Computed values

## beta-GaSe in P63/mmc, Fe substituting for Se, 1 in 16
DD-RSH-CAM results
remark: doubtful: the moment doesn't fit the electron count, so bands are partly filled on this k-mesh
computed widest gap near the Fermi level: 0.517 eV
computed gap between filled and empty levels: 0.000 eV
net spin moment of the cell: 3.5 μB
largest spin moment on one atom: 3.446 μB
lab value: undoped GaSe (P63/mmc): band gap 1.94 eV (photoconductivity onset)

## YTaN2 in P63/mmc, (11-20) surface, 4.7 Å film
HSE06 hybrid DFT results
density of states within about 0.2 eV of the Fermi level: 0.259 states/eV per atom

## SrCuAs, (11-20) film, about 8 Å thick (on the ordered crystal's own axes)
r2SCAN meta-GGA results
computed smallest direct gap: 0.487 eV

## Br3ClPdTl2 in Amm2
DFT (PBEsol) results
bulk modulus: 16 GPa